With DFT-PBE, we obtain for the (010) monoclinic Ga2Al2P3As surface in Cm (5.9 Å thick film) a computed minimum direct band gap of 1.103 eV.
Calculations on a neutral Se vacancy in Cd3SeTe2 in C2 (24-atom cell, from the pure elements) with PET-OMat-S (machine-learned potential) yield an energy of formation of 2.01 eV.
With DFT-PBEsol, we obtain for hexagonal lithium phosphide in P6/mmm an average electron effective mass of 0.38 m₀.
Calculations on a neutral Se-on-S antisite (next to 4 Zn) in CdZnSSe in P3m1 (32-atom cell, from the pure elements) with SevenNet-l3i5 (machine-learned potential) yield an energy of formation of 0.04 eV.
Calculations on the (110) cubic aluminum nitride surface in F-43m (20.1 Å thick film) with DFT-r2SCAN yield a surface formation energy of 2.54 J/m2.
With PBE+D3(BJ), we obtain for monoclinic TiSnS2Se2 in C2/m a mean atomic volume of 22.1 Å³/atom.
With DFT-PBEsol, we obtain for the (110) tetragonal NiAl4 surface in I4/m (8.6 Å thick film) a density of states within about 0.2 eV of the Fermi energy of 0.438 states/eV per atom.
With MS2, we obtain for the (110) surface of BN in F-43m (7.7 Å film) a VBM depth below vacuum of 6.75 eV.
Calculations on rhombohedral Sb in R-3m with DFT-PBE yield a density of states within about 0.4 eV of the Fermi energy of 0.220 states/eV per atom.
With rev-vdW-DF2, we obtain for CuAlPBr in R3m a mean atomic volume of 20.7 Å³/atom.
When WO3 (P21/c) is measured, the band gap is 2.6 eV. Calculations on monoclinic tungsten trioxide in P21/c with optB86b-vdW yield a computed max. energy gap near EF of 1.671 eV and a computed energy gap between occupied and unoccupied states of 1.671 eV.
Calculations on the (11-20) trigonal InBP2 surface in P3m1 (7.3 Å thick film) with DFT-PBE yield a surface formation energy of 0.02 J/m2.
Measurements on bulk As2Te3 (C2/m) find a band gap of 1.0 eV (298 K). With DFT-PBEsol, we obtain for the (100) α-arsenic telluride surface in C2/m (7.0 Å thick film) a computed minimum direct band gap of 0.723 eV.
With DFT-PBEsol, we obtain for a (10-10)-oriented surface of cinnabar (mercury sulfide) (11.9 Å thick film) an E_vac − E_CBM of 4.39 eV.
In experiments on PtPb4 (P4/nbm), the volume is 26.55 Å³/atom (diffraction). With PET-OMat-S (machine-learned potential), we obtain for tetragonal PtPb4 in P4/nbm a mean atomic volume of 28.8 Å³/atom.
Calculations on cubic ordered Zn0.75Cd0.25O in P-43m with DFT-r2SCAN yield an average electron effective mass of 0.12 m₀.
With DFT (LDA), we obtain for the (001) tetragonal Fe4Co surface in I4/mmm (14.1 Å thick film) an electron work function of 4.35 eV.
With DFT-PBE, we obtain for the (010) monoclinic AlB2N3 surface in Cm (4.0 Å thick film) a surface formation energy of 2.10 J/m2.
Calculations on triclinic NaLi7B4O10 in P1 with DFT-PBE yield a directional harmonic mean hole mass ⟨1/mh*⟩⁻¹ of 2.925 m₀.
With DFT-r2SCAN, we obtain for As substituting for S (next to 3 Mo) in TaMoS4 in P-6m2 (1 in 36) (remark: doubtful: it includes the strain energy of another functional's geometry) an energy of substitution of 1.89 eV.
Calculations on monoclinic GaAl5As2P4 in Pm with GFN1-xTB (tight binding) yield a G_VRH of 35.32 GPa, a Hill-averaged Young's modulus of 90.53 GPa, a maximum zone-centre vibrational frequency of the computational cell of 418.7 cm^-1 and an energy of mixing ΔE_mix (reference states: GaAl5As6 and GaAl5P6, both in space group Pmm2) of -26.48 meV/atom.
With PBE+D3(BJ), we obtain for the (11-20) rhombohedral Ga2NP surface in R3m (5.3 Å thick film) an E_vac − E_CBM of 4.53 eV.
With DFT-PBEsol, we obtain for substitutional manganese on the lithium site (site 1 of 2) in rhombohedral Li2TaNbO6 in R3 (substituted fraction x = 1/8) (remark: doubtful: the moment doesn't fit the electron count, so bands are partly filled on this k-mesh) a computed max. energy gap near EF of 1.180 eV and a computed energy gap between occupied and unoccupied states of 0.000 eV.
Calculations on the (100) orthorhombic ordered GaP0.4As0.6 surface in Imm2 (3.9 Å thick film) with PBEsol+D3(BJ) yield a VBM depth below vacuum of 5.42 eV.
With rSCAN, we obtain for the (0001) surface of hcp Sc in P63/mmc (5.1 Å film) a density of states within about 0.2 eV of the Fermi energy of 2.611 states/eV per atom.
Measurements on bulk ScN (rock-salt, Fm-3m) find a smallest direct gap of 2.1 eV. Calculations on the (110) cubic scandium nitride surface (16.0 Å thick film) with DFT-PBE (remark: doubtful: the gap is so narrow that the bands may be crossed or inverted) yield a computed minimum direct band gap of 0.557 eV.
With DFT-r2SCAN, we obtain for the (110) surface of YPtBi in F-43m (9.5 Å film) a surface formation energy of 1.10 J/m2.
Calculations on a (110)-oriented film of CoTi (around 8 angstroms thick, outermost titanium swapped out for platinum) with DFT-PBE yield a net magnetization of 0.54 μB/atom.
With DFT-r2SCAN, we obtain for rhombohedral MnRuO3 in R3c (remark: doubtful) a density of states within about 0.4 eV of the Fermi energy of 0.405 states/eV per atom, a spin polarisation in the vicinity of the Fermi level of 96.24 % and a largest single-site spin moment (m_max) of 3.458 Bohr magnetons.
Calculations on rhombohedral InAlPSb in R3m with DFT-PBE yield a density of states within about 0.4 eV of the Fermi energy of 0.101 states/eV per atom.
When bulk Ga0.5In0.5P (CuPt-ordered, R3m) is measured, the band gap is 1.85 eV (298 K, ordered alloy, smallest gap observed). Calculations on the (11-20) surface of CuPt-ordered InGaP2 in R3m (4.1 Å film) with GLLB-SC yield a computed minimum direct band gap of 3.185 eV.
Calculations on a (0001)-oriented surface of hexagonal diamond (carbon) (6.2-Å-thick slab passivated with hydrogen) with DFT-PBEsol yield an E_vac − E_CBM of 0.90 eV.